{"formula": "spinel ZnIn₂O₄", "sg": "Fd-3m", "case": "Cuᵢ⁰ defect, 28-atom simulation cell, with respect to the elemental phases", "xc": "PBE", "defect formation enthalpy ΔH_f [eV]": 2.6}
{"formula": "Ge3Si5", "sg": "Cm", "case": "neutral Ge-on-Si antisite (site 2 of 5), 32-atom cell, Si-rich", "xc": "PET-OMAD-S (machine-learned potential)", "defect formation enthalpy ΔH_f [eV]": 0.0}
{"formula": "VSe", "sg": "P63/mmc", "case": "(11-20) surface, 7.3 Å film", "xc": "PBEsol", "remark": "not the ground state", "DOS within ~0.4 eV of E_F [states/eV per atom]": 1.082, "spin polarisation in the vicinity of the Fermi level [%]": 42.01, "maximum site-projected spin moment [μ_B]": 1.845}
{"formula": "ordered GaP₀.₇₅As₀.₂₅", "sg": "Amm2", "case": "Va_Ga⁰ defect (next to 4 P), supercell of 32 atoms", "xc": "r²SCAN+D3(BJ)", "remark": "doubtful: the moment doesn't fit the electron count, so bands are partly filled on this k-mesh", "calculated widest gap in the density of states around E_F [eV]": 1.339, "calculated gap between the highest occupied and lowest unoccupied levels [eV]": 0.000, "experiment": "GaP0.75As0.25 (alloy, F-43m): band gap 2.12 eV (300 K, indirect, single-crystal epitaxial film, optical measurement)"}
{"formula": "Ta2NbC2", "sg": "R-3m", "case": "V substituting for Ta, 1 in 14", "xc": "PBE", "substitution energy E_sub [eV]": 0.4}
{"formula": "HAl₅O₈", "sg": "P6₃mc", "case": "Va_O⁰ defect (site 3 of 4), 28-atom simulation cell, with respect to the elemental phases", "xc": "PBEsol", "remark": "doubtful: it includes the strain energy of another functional's geometry", "defect formation enthalpy ΔH_f [eV]": 6.8}
{"formula": "Na2S", "sg": "Pnma", "case": "(001) surface, 8.3 Å film", "xc": "PBEsol", "electron affinity (EA) [eV]": 1.9}
{"formula": "LuIn₃", "sg": "Pm-3m", "case": "(111) surface plane, 7.8 Å slab", "xc": "PBEsol", "E_vac − E_F [eV]": 4.1}
{"formula": "GeSb₂S₂Te₂", "sg": "R3m", "case": "sheet, layer number N = 1", "xc": "rev-vdW-DF2", "remark": "doubtful", "IP [eV]": 4.5}
{"formula": "ordered Hf₀.₅Ti₀.₅NCl", "sg": "P2₁/m", "case": "sheet, 2-layer", "xc": "rev-vdW-DF2", "calculated band gap [eV]": 1.2}
{"formula": "4H-Ag", "sg": "P6₃/mmc", "case": "(0001) surface plane, 7.0 Å slab", "xc": "LDA", "remark": "doubtful: it includes the strain energy of another functional's geometry", "surface energy γ [J m-2]": 1.2, "experiment": "Ag (Fm-3m): mean surface energy 1.14 J/m²"}
{"formula": "TaTe2", "sg": "P63/mmc", "case": "Se substituting for Te, 1 in 16", "xc": "PBE+D3(BJ)", "remark": "doubtful: the cells may differ in a second way, such as a distortion that only some of them made, so their differences needn't come from the stated change", "substitution energy E_sub [eV]": -0.7}
{"formula": "Ta₂O₅", "sg": "Cmmm", "xc": "PBEsol", "V/N [Å³/atom]": 14, "experiment": "Ta2O5 (Pmmm): volume 12.73 Å³/atom (diffraction)"}
{"formula": "ordered W₀.₂₅Mo₀.₇₅N", "sg": "P-6m2", "xc": "PET-MAD-S 1.6 (machine-learned potential)", "enthalpy of formation [eV atom⁻¹]": -0.5}
{"formula": "RbO", "sg": "Immm", "case": "(100) surface plane, 6.2 Å slab", "xc": "WC", "IP [eV]": 2.0}
{"formula": "InNbO₄", "sg": "P2/c", "case": "(001) surface plane, 10.3 Å slab", "xc": "HSE03", "electron affinity (EA) [eV]": 3.8}
{"formula": "PtGa", "sg": "C2", "xc": "PET-OMat-S (machine-learned potential)", "V/N [Å³/atom]": 17}
{"formula": "In₂SiGeO₇", "sg": "Cm", "xc": "TPSS", "hole effective mass (harmonic mean over directions) [mₑ]": 1.905}
{"formula": "ordered In₀.₁₂₅Ga₀.₆₂₅Al₀.₂₅P₀.₇₅Sb₀.₂₅", "sg": "Fmm2", "xc": "PBEsol", "V/N [Å³/atom]": 23}
{"formula": "monoclinic ZnWO₄", "case": "Va_O⁰ defect (2-fold site), supercell of 24 atoms", "xc": "PBEsol", "remark": "doubtful", "M_tot per cell [μ_B]": 1.968}
{"formula": "epsilon-FeSi", "sg": "P2₁3", "case": "(001) surface plane, 8.9 Å slab", "xc": "PBE", "remark": "doubtful", "surface energy γ [J m-2]": 2.4}
{"formula": "ordered In₀.₂₅Ga₀.₇₅Se", "case": "sheet", "xc": "PBE+D3(BJ)", "remark": "doubtful: it includes the strain energy of another functional's geometry", "enthalpy of formation [eV atom⁻¹]": -0.5}
{"formula": "CdI₂", "case": "sheet, at an in-plane biaxial strain of +2.25%", "xc": "PBEsol", "electron affinity (EA) [eV]": 3.9}
{"formula": "ScInS₃", "sg": "Cm", "xc": "PBE", "enthalpy of formation [eV atom⁻¹]": -1.2}